[DFT (PBE)] Ba5Bi3Br in P63/mcm: volume = 42 Å³ per atom
[r2SCAN+U] Cr₅F₁₃ in P-1, #2: volume = 13 Å³ per atom
[r2SCAN meta-GGA] ZrPdH₃ in Cmcm, #63: volume = 9 Å³ per atom
[r2SCAN+D3] Hg₂Cl in R-3m, #166: volume = 26 Å³ per atom
[HSE06+D3] ZnAsO₂Br in P1, #1: volume = 19 Å³ per atom
[r2SCAN+D4] Hg₇O₆Cl₂ in P-1, #2: volume = 19 Å³ per atom
[r2SCAN meta-GGA] TmRh₃Si₂ in Imma, #74: volume = 16 Å³ per atom
[r2SCAN meta-GGA] LuPt₂Si in Pnma, #62: volume = 17 Å³ per atom
[r2SCAN meta-GGA] Na₂Dy₂O(PO₄)₂ in I-42m, #121: volume = 12 Å³ per atom
[r2SCAN+U] CrO(AsO₄) in Cc, #9: volume = 14 Å³ per atom
[r2SCAN meta-GGA] LiMnH₃ in Pm-3m, #221: volume = 8 Å³ per atom
[r2SCAN meta-GGA] GdPdSb in P6₃mc, #186: volume = 23 Å³ per atom
[r2SCAN meta-GGA] LiMgIrO4 in Imma: volume = 11 Å³ per atom
[r2SCAN meta-GGA] AgBaErS3 in C2/m: volume = 24 Å³ per atom [expt.: volume 24.02 Å³/atom (diffraction)]
[r2SCAN meta-GGA] tetragonal spinel CuFe₂O₄: volume = 11 Å³ per atom
[r2SCAN meta-GGA] HfNi₂OsB₂ in P6₂22, #180: volume = 11 Å³ per atom
[DFT (PBE)] V₃RuOs₂Be₂ in C2, #5: volume = 12 Å³ per atom
[DFT (PBE)] Ba(OCN)2 in P21/m: volume = 17 Å³ per atom
[r2SCAN meta-GGA] monoclinic ZnP₂: volume = 20 Å³ per atom [expt.: ZnP2 (P43212): volume 19.82 Å³/atom (diffraction)]
[HSE06 hybrid DFT] ThNCl in P4/nmm, #129: volume = 19 Å³ per atom
[r2SCAN+rVV10] K2CaCrCl6 in P-1: volume = 25 Å³ per atom
[r2SCAN meta-GGA] MgRuSn₄ in I4/mcm, #140: volume = 22 Å³ per atom [expt.: volume 21.21 Å³/atom (diffraction)]
[r2SCAN+U] MnMoCl4 in P422: volume = 28 Å³ per atom
[r2SCAN+rVV10] Ca₄CdZnS₄ in I4/mmm, #139: volume = 24 Å³ per atom
[DFT (PBE)] NbB in Pnma: volume = 11 Å³ per atom [expt.: NbB (Cmcm): volume 11.39 Å³/atom (diffraction)]
[r2SCAN meta-GGA] CoTeO₂F₂ in I4₁md, #109: volume = 13 Å³ per atom
[DFT (PBE)] chalcopyrite-type LiPN₂: volume = 10 Å³ per atom [expt.: volume 9.31 Å³/atom (diffraction)]
[r2SCAN meta-GGA] CsCu₂F₇ in Pmma, #51: volume = 14 Å³ per atom
[r2SCAN+U] KBaCoF₆ in R-3m, #166: volume = 14 Å³ per atom
[r2SCAN meta-GGA] NaSrCuC₄ in R3m, #160: volume = 20 Å³ per atom
[r2SCAN+U] MnFe₂O₄ in Cm, #8: volume = 11 Å³ per atom [expt.: MnFe2O4 (Fd-3m): volume 10.96 Å³/atom (diffraction)]
[r2SCAN+rVV10] Y2Th2GeTe5 in P2/m: volume = 35 Å³ per atom